First-principles data

[PBEsol] Pd4SrO8 (R-3m): V/N = 14.8 Å3/atom
[HISS] PdFe8 (I4/mmm) (remark: doubtful: the cell isn't fully relaxed): V/N = 13.7 Å3/atom
[HSE06] MoRu2 (P-6m2): V/N = 13.9 Å3/atom
[OFR2] CuKSe (P6_3/mmc): V/N = 23.5 Å3/atom; vs experiment: volume = 24.06 Å³/atom (diffraction)
[PBEsol] MgBe5S2Te4 (P3m1), +1.5% uniaxial strain along [0001]: V/N = 21.0 Å3/atom
[HSEsol] CuAl5 (I4/mcm): V/N = 16.1 Å3/atom
[r2SCAN+SOC] In2B2AsSb3 (P-4m2): V/N = 24.4 Å3/atom
[PBEsol] Tl2Al2SSe3 (P3m1): V/N = 22.4 Å3/atom
[LDA] Cd2RuHf3 (P4/mmm): V/N = 18.6 Å3/atom
[SevenNet-0 (machine-learned potential)] C11b molybdenum digermanide, -0.8% strain applied along the [001] axis: V/N = 15.4 Å3/atom; vs experiment: unstrained MoGe2 (Pnma): volume = 15.65 Å³/atom (diffraction)
[r2SCAN+rVV10] Pd2Co3La (Cmmm), -3% strain applied along the [010] axis: V/N = 16.0 Å3/atom
[r2SCAN+D3(BJ)] ThCdF6 (Fm-3m): V/N = 22.0 Å3/atom
[r2SCAN50] ZnCd2O3 (Cc), at 2.5 gigapascals: V/N = 13.9 Å3/atom
[AM05] WC-type niobium mononitride, -2% strain applied along the [11-20] axis: V/N = 10.6 Å3/atom; vs experiment: unstrained NbN (P-6m2): volume = 10.44 Å³/atom (diffraction)
[PBEsol] Al2NP (P3m1), at 1.5 GPa: V/N = 14.8 Å3/atom
[LDA] VCsOBrCl3 (P1), (100) biaxial strain, ε = +1%: V/N = 25.0 Å3/atom
[PBEsol] zinc-blende BeS (F-43m), +3% biaxial strain in the (001) plane: V/N = 14.6 Å3/atom
[optB88-vdW] Rh2Ta (Cmcm): V/N = 15.3 Å3/atom
[r2SCAN] HfSc2MgN4 (P2/m), +1% strain applied along the [100] axis: V/N = 11.3 Å3/atom
[PET-OMat-S (machine-learned potential)] GaTi4SiN2 (P-6m2): V/N = 12.8 Å3/atom
[rVV10] PtTi3 (Pm-3n): V/N = 16.3 Å3/atom; vs experiment: volume = 15.91 Å³/atom (diffraction)
[LDA] InPt2MgBa (I-4m2): V/N = 22.2 Å3/atom
[PET-OMat-S (machine-learned potential)] Zn4Mg3Se7 (R3): V/N = 25.0 Å3/atom
[MS0] Al2B2N2SbAs (Cm): V/N = 13.4 Å3/atom
[vdW-DF-cx] ZnMgO2 (P-3m1), at 10 gigapascals: V/N = 9.2 Å3/atom
[PBEsol] SnGeSTe (Pm): V/N = 27.0 Å3/atom
[PET-OMat-S (machine-learned potential)] In5N2P2Sb (R3m): V/N = 23.6 Å3/atom
[MACE-MPA-0 (machine-learned potential)] BaSr2LaO4 (Cm): V/N = 19.1 Å3/atom
[MACE-MPA-0 (machine-learned potential)] MoV2O8 (Cmm2): V/N = 14.1 Å3/atom; vs experiment: volume = 13.18 Å³/atom (diffraction)
[r2SCAN] Y2CuPd (Fm-3m): V/N = 21.1 Å3/atom
[PET-OMAD-S+D3(BJ) (machine-learned potential)] Zn2Si2P2SbAs (C2): V/N = 20.6 Å3/atom
[rev-vdW-DF2] PtPdBr6 (R-3): V/N = 25.4 Å3/atom